Computed values

K2NiF4-type TiSr₂O₄, +1.5% shear strain between [110] and [001]
functional: LDA+U
calculated smallest direct gap: 2.561 eV

IrZr₃ (No. 223)
functional: MACE-MPA-0 (machine-learned potential)
volume: 20.3 Å³ per atom
expt.: IrZr3 (I-42m): volume = 20.59 Å³/atom (diffraction)

Ga₇P₂Bi₂Sb₃ (No. 160), at 2 GPa
functional: PBEsol
volume: 26.0 Å³ per atom

Sb₂O₅ (No. 65)
functional: TM
energy of formation: -1.36 eV per atom
expt.: Sb2O5 (C2/c): formation enthalpy = -230 kcal/mol (291 K)

PdRuZr₄ (No. 123)
functional: PBEsol
volume: 18.9 Å³ per atom

TaAsSe (No. 129)
functional: r2SCAN
remark: without LO-TO splitting
top optical phonon: 248 cm⁻¹

Cu₁₆Rh₄TiTa₃ (No. 215), at 6 GPa
functional: r2SCAN
density of states within about 0.4 eV of the Fermi level: 0.439 states/eV per atom

PdErO₂ (No. 166)
functional: SevenNet-0 (machine-learned potential)
bulk modulus: 117 GPa

MgGeO₃ (No. 11), +1.5% uniaxial strain along [010]
functional: rev-vdW-DF2
mean electron mass: 0.37 electron masses

AgIn6Sb (P4/mmm)
functional: MACE-MPA-0 (machine-learned potential)
remark: doubtful: it relaxed to a cell whose proportions differ from the given one's by over 8%
volume: 26.0 Å³ per atom

Sb₂O₂Se (No. 71)
functional: MS2
density of states within about 0.2 eV of the Fermi level: 0.079 states/eV per atom

Al₂CaAs₂ (No. 166), +1.8% shear strain between [1-100] and [11-20]
functional: r2SCAN
energy relative to the unstrained cell: 1.224 meV/atom
shear stress: 0.933 GPa

Gd2BiO2 (I4/mmm), +4.5% shear strain between [100] and [001]
functional: HSE06
calculated band gap: 0.00 eV

Ba₅Si (No. 123)
functional: PBEsol
energy of formation: -0.08 eV per atom

SnSr₂Cl₈ (No. 12)
functional: PET-MAD-S 1.6+D3(BJ) (machine-learned potential)
remark: without LO-TO splitting
top optical phonon: 359 cm⁻¹

C5H4N2Se2 (P21/m), +1% biaxial strain in the (010) plane
functional: HSE06+D3(BJ)
volume: 11.9 Å³ per atom